DFT results

Within CHGNet 0.3.0 (machine-learned potential), sphalerite zinc telluride (remark: without LO-TO splitting) is found to have a highest phonon wavenumber at q = 0 (without LO–TO splitting) of 156 cm-1. In the lab, it shows a highest zone-centre phonon of 177 cm⁻¹ (zinc blende, single crystal, 300 K, off-resonance Raman).

Within PET-OMat-S (machine-learned potential), Ba2FeO6Sn in Cmmm (remark: doubtful; without LO-TO splitting) is found to have a highest phonon wavenumber at q = 0 (without LO–TO splitting) of 621 cm-1.

4H-germanium in P63/mmc (+0.75% biaxial strain parallel to (10-10)) was studied in MACE-MPA-0 (machine-learned potential) (remark: without LO-TO splitting), where its highest phonon wavenumber at q = 0 (without LO–TO splitting) equals 270 cm-1. As measured, unstrained Ge (diamond type, Fd-3m) has a highest zone-centre phonon of 301 cm⁻¹ (Raman scattering).

GeSi3 in Fmm2 (-1.5% uniaxial strain along [001], other dimensions held) was studied in GGA-PBEsol (remark: without LO-TO splitting), where its highest phonon wavenumber at q = 0 (without LO–TO splitting) equals 508 cm-1. In the lab, Si0.75Ge0.25 (diamond-type random alloy, Fd-3m) shows a highest zone-centre phonon of 502 cm⁻¹ (film, 300 K, Raman scattering).

Within LDA, wurtzite GeSi (uniaxial [1-100] strain of -1.5%) (remark: without LO-TO splitting) is found to have a highest phonon wavenumber at q = 0 (without LO–TO splitting) of 419 cm-1. In the lab, Si0.5Ge0.5 (diamond-type random alloy, Fd-3m) shows a highest zone-centre phonon of 490 cm⁻¹ (film, 300 K, Raman scattering).

AlGa3Nb4 in Pmmm was studied in MACE-MPA-0 (machine-learned potential) (remark: without LO-TO splitting), where its highest phonon wavenumber at q = 0 (without LO–TO splitting) equals 274 cm-1.

HfSSe in P2/m (uniaxial [001] strain of -1%) was studied in PET-OMat-S+D3(BJ) (machine-learned potential) (remark: without LO-TO splitting), where its highest phonon wavenumber at q = 0 (without LO–TO splitting) equals 312 cm-1.

Within revPBE, AlCu2O4Sc in P-3m1 (remark: without LO-TO splitting) is found to have a highest phonon wavenumber at q = 0 (without LO–TO splitting) of 723 cm-1.